First-principles data

We ran HSE06 on Sn5Se4S (space group R3m) and found that its computed lowest direct bandgap is 0.25 eV.

When MgTc(BO3)2 (space group R-3) is calculated with r2SCANh, the computed lowest direct bandgap is 3.21 eV, the ρ_calc is 4.30 g/cm³ and the E_compound − E_competing phases is 6 meV/atom.

Experimentally, SiSe2 (phase not stated) has a density of 3.665 g/cm³. We ran HSE06 on silicon(IV) selenide (SiSe2) (space group I-4) and found that its computed lowest direct bandgap is 3.32 eV, its ρ_calc is 2.73 g/cm³ and its E_compound − E_competing phases is 20 meV/atom.

We ran HSE06 on PrHf2F11 (space group Ibam) (remark: 4f levels left out) and found that its computed lowest direct bandgap is 9.00 eV.

When SiO(SO3) (space group P21/c) is calculated with HSE06, the computed lowest direct bandgap is 6.81 eV.

When Cu2ZnTiTe4 (space group P-42m) is calculated with HSE06+D3, the computed lowest direct bandgap is 1.40 eV and the ρ_calc is 6.12 g/cm³.

We ran r2SCAN+rVV10 on Po2Te3 (space group P3m1) and found that its computed lowest direct bandgap is 0.40 eV.

We ran HSE06 on KLuMg6S8 (space group P-3m1) and found that its computed lowest direct bandgap is 3.98 eV.

We ran HSE06 on Ca3Cu2Zn2P4 (space group P-3m1) and found that its computed lowest direct bandgap is 1.13 eV.

When KBeHCl2 (space group Pnma) is calculated with HSE06, the computed lowest direct bandgap is 6.71 eV.

When Tl2MgTe2 (space group Ibam) is calculated with HSE06, the computed lowest direct bandgap is 1.81 eV.

We ran HSE06 on WMoTe2S2 (space group Pmn21) and found that its computed lowest direct bandgap is 0.11 eV.

We ran HSE06 on triniobium octaiodide (Nb3I8) (space group P3m1) and found that its computed lowest direct bandgap is 0.98 eV.

Experiment gives Mg0.25Zn0.75O (alloy, wurtzite, P63mc) a band gap of 3.8 eV (film, 300 K, optical absorption). When MgZn3O4 (space group P-43m) is calculated with r2SCAN, the computed lowest direct bandgap is 1.83 eV.

When CuAgAsP3 (space group P21/c) is calculated with r2SCAN+rVV10, the computed lowest direct bandgap is 0.52 eV.

When Ba4ZrO6 (space group R-3c) is calculated with HSE06, the computed lowest direct bandgap is 4.58 eV and the computed fundamental gap including spin–orbit effects is 4.57 eV.

We ran HSE06 on Ag2SiS3 (space group Cmc21) and found that its computed lowest direct bandgap is 2.82 eV and its computed fundamental gap including spin–orbit effects is 2.31 eV.

We ran HSE06 on Be2Nb2O7 (space group P-1) and found that its computed lowest direct bandgap is 4.67 eV and its ρ_calc is 4.14 g/cm³.

We ran r2SCANh on SrThN2 (space group R-3m) and found that its computed lowest direct bandgap is 1.84 eV, its ρ_calc is 7.92 g/cm³ and its E_compound − E_competing phases is -182 meV/atom.

We ran HSE06 on Cs3CuSn4 (space group Pmmn) and found that its computed lowest direct bandgap is 1.38 eV and its ρ_calc is 4.48 g/cm³.

When ScMo2S4Cl3 (space group P312) is calculated with HSE06, the computed lowest direct bandgap is 2.16 eV and the computed fundamental gap including spin–orbit effects is 2.05 eV.

We ran HSE06 on Lu2PtO2 (space group P-3m1) and found that its computed lowest direct bandgap is 0.61 eV.

We ran HSE06 on UNbO5 (space group Pbcm) and found that its computed lowest direct bandgap is 3.14 eV.

We ran HSE06 on CaSO4 (space group P21/c) and found that its computed lowest direct bandgap is 7.94 eV.